| Crystal | Symmetry | Case | Theory | Remark | Result | experiment |
|---|---|---|---|---|---|---|
| CsCl-type HgLa | Pm-3m, #221 | - | r2SCAN meta-GGA | - | D_calc 9.53 g/cc; formation energy with respect to competing phases -36 meV/atom; cohesive energy 2.78 eV atom⁻¹; DOS(EF) 1.06 per eV per atom | - |
| SrAlBO4 | Cc | - | HSE06 hybrid DFT | - | mean atomic volume 11.7 Å³ per atom | - |
| TcMn6Ir6 | Cmcm | - | r2SCAN meta-GGA | - | D_calc 14.41 g/cc; formation energy with respect to competing phases 128 meV/atom; cohesive energy 5.58 eV atom⁻¹; DOS(EF) 0.56 per eV per atom | - |
| Al3InMn4 | P4/mmm, #123 | - | r2SCAN meta-GGA | - | total magnetic moment per atom 0.00 μ_B/atom | - |
| MgAuC3N3 | C2/m, #12 | - | r2SCAN meta-GGA | - | formation enthalpy 0.02 eV atom⁻¹ | - |
| NiCo2Sc3C3 | Cccm, #66 | no spin | r2SCAN meta-GGA | - | D_calc 5.00 g/cc; cohesive energy 5.83 eV atom⁻¹; DOS(EF) 0.64 per eV per atom | - |
| Li2MoBr6 | R-3 | - | r²SCAN+U+rVV10 | - | D_calc 4.27 g/cc; formation energy with respect to competing phases 18 meV/atom | - |
| BaZn2B2O6 | P212121, #19 | - | G0W0 with the Bethe-Salpeter equation (from r²SCAN) | estimated for the indirect exciton, with the direct one at 5.68 eV | computed G0W0+BSE optical gap 5.56 eV | - |
| NaGeAsO5 | C2/c, #15 | - | r2SCAN meta-GGA | - | D_calc 4.80 g/cc; formation energy with respect to competing phases 58 meV/atom; cohesive energy 4.41 eV atom⁻¹ | - |
| NbAgRb2S4 | Fddd, #70 | - | r²SCAN+rVV10 | - | mean atomic volume 28.9 Å³ per atom | volume 29.60 Å³/atom (diffraction) |
| cesium tetrafluoromanganate(II) | Pnma, #62 | - | r²SCAN+U | - | formation enthalpy -2.91 eV atom⁻¹ | - |
| BeU4Si3 | Pmm2, #25 | temperature: 1200 | PET-OMat, by classical dynamics at 300 K | - | linear CTE at 300 K (MD, universal potential) 9.0 10⁻⁶/K | - |
| half-Heusler SnInLi | F-43m, #216 | - | DFT (PBE) | - | total magnetic moment per atom 0.00 μ_B/atom | - |
| Ag2Li4Sb4S9 | C2/m, #12 | - | r2SCAN meta-GGA | - | formation enthalpy -0.61 eV atom⁻¹ | - |
| lutetium oxysulphate | I-42m, #121 | - | r²SCAN+rVV10 | - | D_calc 7.40 g/cc; cohesive energy 6.16 eV atom⁻¹ | - |
| GeClF3 | R3m, #160 | - | r2SCAN meta-GGA | - | electronic contribution to the dielectric constant from r2SCAN 1.93 | - |
| Rh3Ru4Sc9 | Pm-3m, #221 | - | r2SCAN meta-GGA | - | mean atomic volume 17.1 Å³ per atom | - |
| Al2BaSiTe6 | P1, #1 | - | r²SCAN+rVV10 | - | mean atomic volume 33.5 Å³ per atom | - |
| BaLa2Th2O8 | R-3m | - | r2SCAN meta-GGA | - | D_calc 7.85 g/cc; formation energy with respect to competing phases 11 meV/atom; cohesive energy 7.20 eV atom⁻¹ | - |
| NaEu2BiO6 | R3 | - | r²SCAN+rVV10 | - | formation enthalpy -2.22 eV atom⁻¹ | - |
| rhombohedral perovskite lanthanum aluminium oxide | - | - | the RPA on the volume (on PBEsol's orbitals) | - | V0 (RPA) 10.99 Å³ per atom | volume 11.05 Å³/atom (diffraction) |
| Co2Y | Cmcm, #63 | - | DFT (PBE) | - | formation enthalpy -0.13 eV atom⁻¹ | - |
| PtCrSb | P213, #198 | no spin | r2SCAN meta-GGA | - | formation enthalpy 0.37 eV atom⁻¹ | - |
| HfScRbO4 | P21/m, #11 | - | HSE06 hybrid DFT | - | computed lowest direct bandgap 5.78 eV; D_calc 5.22 g/cc; formation energy with respect to competing phases -13 meV/atom | - |